Ga$_2$Co$_4$FeMn in P4/mmm
functional: DFT-PBEsol
remark: without LO-TO splitting
highest optical phonon frequency at Γ: 305 1/cm

WMgN$_2$ in P6$_3$/mmc
functional: DFT-PBEsol
remark: without LO-TO splitting
highest optical phonon frequency at Γ: 791 1/cm

Cu$_2$Ag$_2$Ni$_3$ in C2/m
functional: DFT-PBEsol
remark: without LO-TO splitting
highest optical phonon frequency at Γ: 249 1/cm

Cu3BiO4 in I-42m
functional: MACE-MPA-0 (machine-learned potential)
remark: without LO-TO splitting
highest optical phonon frequency at Γ: 463 1/cm

CaPbMo2O8 in I-4
functional: BEEF-vdW
remark: without LO-TO splitting
highest optical phonon frequency at Γ: 849 1/cm

ZnFr$_4$P$_2$ in R-3m
functional: DFT-PBEsol
remark: without LO-TO splitting
highest optical phonon frequency at Γ: 405 1/cm

wurtzite InN in P63mc, +2.25% biaxial strain in the (0001) plane
functional: GFN1-xTB (tight binding)
remark: without LO-TO splitting
highest optical phonon frequency at Γ: 417 1/cm
measured: InN (F-43m): highest zone-centre phonon 457 cm⁻¹ (film, Raman scattering)

In$_2$Li$_2$YCa in P-3m1
functional: DFT-PBEsol
remark: without LO-TO splitting
highest optical phonon frequency at Γ: 353 1/cm

WK$_4$O$_5$ in I4
functional: DFT-PBEsol
remark: without LO-TO splitting
highest optical phonon frequency at Γ: 818 1/cm

SnCs$_2$BrI$_3$ in I4mm
functional: PET-OMat-S (machine-learned potential)
remark: without LO-TO splitting
highest optical phonon frequency at Γ: 113 1/cm

V5MnFe4 in P4/mmm
functional: DFT-PBEsol
remark: without LO-TO splitting
highest optical phonon frequency at Γ: 321 1/cm

PtPdNb$_{10}$ in C2/m
functional: DFT-PBEsol
remark: without LO-TO splitting
highest optical phonon frequency at Γ: 243 1/cm

Mo$_2$B (dimolybdenum boride) in P-31m
functional: DFT-PBEsol
remark: without LO-TO splitting
highest optical phonon frequency at Γ: 718 1/cm

Ti$_3$Sr$_2$BaO$_9$ in P4/mmm
functional: DFT-PBEsol
remark: without LO-TO splitting
highest optical phonon frequency at Γ: 766 1/cm

Cd$_3$MgSeTe$_3$ in Amm2
functional: PET-MAD-S 1.6 (machine-learned potential)
remark: without LO-TO splitting
highest optical phonon frequency at Γ: 265 1/cm

BaCaF2 in R-3m
functional: DFT (LDA)
remark: without LO-TO splitting
highest optical phonon frequency at Γ: 354 1/cm

WTi$_2$Zr in P4/mmm
functional: PET-MAD-S 1.6 (machine-learned potential)
remark: without LO-TO splitting
highest optical phonon frequency at Γ: 257 1/cm

SrK$_2$Sb$_2$O$_7$ in I4/mmm
functional: optB88-vdW
remark: without LO-TO splitting
highest optical phonon frequency at Γ: 681 1/cm

LiMnBi in P4/nmm
functional: DFT-PBEsol
remark: not the ground state; without LO-TO splitting
highest optical phonon frequency at Γ: 298 1/cm

C$_9$H$_5$N in P-1, 1 GPa
functional: PET-OMat-S+D3(BJ) (machine-learned potential)
remark: without LO-TO splitting
highest optical phonon frequency at Γ: 3157 1/cm

CuNi$_6$Ru in P4/mmm
functional: MACE-MPA-0 (machine-learned potential)
remark: without LO-TO splitting
highest optical phonon frequency at Γ: 239 1/cm

Hf$_2$S$_3$Te in P3m1
functional: rVV10
remark: without LO-TO splitting
highest optical phonon frequency at Γ: 307 1/cm

PdPt$_5$V$_4$ in P4/mmm
functional: PET-MAD-S 1.6 (machine-learned potential)
remark: without LO-TO splitting
highest optical phonon frequency at Γ: 315 1/cm

CdGeCl4 in C2/m
functional: r²SCAN+rVV10
remark: without LO-TO splitting
highest optical phonon frequency at Γ: 226 1/cm

AuLi$_3$Cl$_4$ in R3m
functional: PET-MAD-S 1.6+D3(BJ) (machine-learned potential)
remark: without LO-TO splitting
highest optical phonon frequency at Γ: 447 1/cm

RhCu4Al5 in C2/m
functional: MACE-MPA-0 (machine-learned potential)
remark: without LO-TO splitting
highest optical phonon frequency at Γ: 378 1/cm

AuCu2Li in I-4m2
functional: PET-MAD-S 1.6 (machine-learned potential)
remark: without LO-TO splitting
highest optical phonon frequency at Γ: 403 1/cm

Ti2Ta2Ru2Co3Ni3 in Cm
functional: MACE-MPA-0 (machine-learned potential)
remark: without LO-TO splitting
highest optical phonon frequency at Γ: 359 1/cm

Al$_2$Ge$_2$O$_7$ in P4$_3$2$_1$2
functional: MACE-MPA-0 (machine-learned potential)
remark: without LO-TO splitting
highest optical phonon frequency at Γ: 880 1/cm

AlRu$_3$Ni$_4$ in Pmmm
functional: MACE-MPA-0 (machine-learned potential)
remark: without LO-TO splitting
highest optical phonon frequency at Γ: 268 1/cm

C2Cl4N3P in Cmcm, at 8 GPa
functional: r²SCAN+D3(BJ)
remark: without LO-TO splitting
highest optical phonon frequency at Γ: 1586 1/cm

La$_5$BaSe$_8$ in I-4
functional: DFT-PBEsol
remark: without LO-TO splitting
highest optical phonon frequency at Γ: 169 1/cm